Benchmark for Ba5Dy8Zn4O21 (I4/m)

### Volume
| source | value | notes |
|---|---|---|
| r2SCAN meta-GGA | 14.17 Å³/atom | calculated |
| PBE0 | 14.17 Å³/atom | calculated |
| measured | 14.36 Å³/atom | diffraction |